r2SCAN predicts that AgAsO3 in R-3 has a r2SCAN-BTE phonon thermal conductivity at 300 K, maximised over all directions of 4.59 W m-1 K-1.

r2SCAN+rVV10 predicts that the (010) facet of Cs₂PtTe₂ in Immm has a surface energy of 0.43 J/m^2.

r2SCAN gives Mg₂PN₃ in Cmc2₁ a total magnetic moment per atom of 0.00 μ_B/atom.

HSE06 with spin-orbit coupling where it matters, at 300 K gives Cd₂AuGaSe₄ in Cm a HSE06 electron DOS mass of 0.11 m₀.

strained cells' stresses (r2SCAN+rVV10) predicts that Zn2SiSe4 in I-42m (temperature: 600, carriers: holes, doping: 19) has an input longitudinal modulus for the AMSET calculation of 79 GPa.

Boltzmann equation in r2SCAN predicts that chalcopyrite lithium aluminum telluride has an off-diagonal share of the lattice thermal conductivity at 300 K from r2SCAN Boltzmann transport of 1.31 %, a lattice thermal conductivity anisotropy ratio κ_max/κ_min at 300 K (BTE, r2SCAN) of 1.34, a r2SCAN BTE phonon thermal conductivity κ_ph in the direction of poorest heat conduction at 300 K of 6.41 W m-1 K-1, an average phonon linewidth-to-frequency ratio at 300 K from the Boltzmann transport equation with r2SCAN of 1.13 % and a direction-averaged lattice contribution to the thermal conductivity at 300 K from Boltzmann transport theory at the r2SCAN level of 7.14 W m-1 K-1.

AMSET, without screening, in r2SCAN gives SrZnOSe in P6₃mc (temperature: 600, carriers: holes, doping: 19) an AMSET-calculated hole mobility μ_h at 600 K of 4 cm²/Vs, a p-type Seebeck coefficient S (10¹⁹ cm⁻³, 600 K, AMSET) of 440 μV/K and a maximum p-type power factor at 600 K from AMSET of 4.5 μW/(cm K²).

r2SCAN with the coupling to phonons gives Tb₃ReB₇ in Cmcm a γ (r2SCAN) of 13.85 mJ/(mol K²).

r2SCAN gives Ba₂SnIrO₆ in Fm-3m a volumetric mass density of 8.33 g/cc, an energy relative to competing phases of 77 meV per atom, a crystal binding energy relative to isolated atoms of 5.22 eV atom⁻¹ and a total DOS at the Fermi energy of 0.38 per eV per atom.

HSE06 gives CuAlSnS₄ in Imma a calculated band gap of 1.46 eV.

r2SCAN predicts that the (221) facet of B2 RuGa has a WF of 4.78 eV.

In experiments on TiO2 (Pbcn), the density is 4.37 g/cm³ (srilankite). In experiments on TiO2 (anatase, I41/amd), the smallest direct gap is 3.98 eV (experiment quoted from earlier work). HSE06 predicts that titanium dioxide-II in Pbcn has a calculated direct gap E_g^dir of 4.30 eV, a volumetric mass density of 4.37 g/cc and an energy relative to competing phases of 29 meV per atom.

a calculation of effective masses (r2SCAN on HSE06's structure, without spin-orbit coupling) gives WSb₁₄O₂₄ in P1 (remark: or more) a hole effective mass in the heaviest direction of 50 m₀.

r2SCAN+rVV10 gives the (100) facet of NbW₅ in Cmmm a surface energy of 3.71 J/m^2.

r2SCAN predicts that brownmillerite Sr₂In₂O₅ has an enthalpy of formation of -2.36 eV atom⁻¹.

r2SCAN predicts that AgCrSe2 in R3m has a volumetric mass density of 6.23 g/cc, an energy relative to competing phases of -10 meV per atom and a crystal binding energy relative to isolated atoms of 3.43 eV atom⁻¹.

Meep, on r2SCAN predicts that Y₆N₅ in C2/m has an image contrast of the mask's dense lines of 100 % and a mask-induced best-focus difference between two pitches of 11.6 nm.

r2SCAN predicts that C15 LaMg₂ in Fd-3m has a total magnetic moment per atom of 0.00 μ_B/atom.

r2SCAN, quasi-harmonic to first order predicts that Sr₆Mg₂₃ in Fm-3m has a r²SCAN orientation-averaged coefficient of linear thermal expansion at 300 K of 20.3 10⁻⁶/K, an average Grüneisen parameter at 300 K (r2SCAN) of 1.26 and an isochoric temperature derivative of pressure at 300 K from r2SCAN of 1.76 MPa/K.

PBEsol, Reuss's bound at 300 K predicts that LaMg₂Ni₉ in R-3m has a PBEsol Reuss bulk modulus K_R at 300 K of 138.8 GPa.

phonons alone in r2SCAN, at 300 K gives Ca₂CuNiN₂ in Pmmm an electron λ_mfp (300 K, r2SCAN, any SOC correction applied) of 65.4 nm and a phonon-limited electrical resistivity at 300 K of 3.87 μΩ·cm.

r2SCAN predicts that the (10-11) surface of Ti5Si3 in P63/mcm has a surface energy of 2.36 J/m^2.

r2SCAN gives hexagonal sodium phosphide in P6₃/mmc a calculated band gap of 0.98 eV.

r2SCAN+rVV10 gives Ca₂Al₂S₅ in P-3m1 a bulk modulus B of 44 GPa.